## CuPt-ordered GaInP2 [R3m]
PBEsol results
volume: 23 Å³/atom

## rock-salt lithium fluoride
PET-OMat-S (machine-learned potential) results
volume: 8 Å³/atom
experiment: volume 8.17 Å³/atom (diffraction)

## MnS [I4/mmm]
PBEsol results
volume: 15 Å³/atom
experiment: MnS (F-43m): volume 21.95 Å³/atom (diffraction)

## In3AlP4 [P-43m]
PBE results
volume: 25 Å³/atom

## GeSb2Te4 [R3m]
LDA results
volume: 30 Å³/atom

## C40 chromium disilicide [P6_222]
PET-OMat-S (machine-learned potential) results
volume: 12 Å³/atom
experiment: volume 12.02 Å³/atom (diffraction)

## SnCdSeTe [R3m]
PET-MAD-S 1.6 (machine-learned potential) results
volume: 28 Å³/atom

## ScAlIn2O6 [Cm]
r2SCAN results
volume: 12 Å³/atom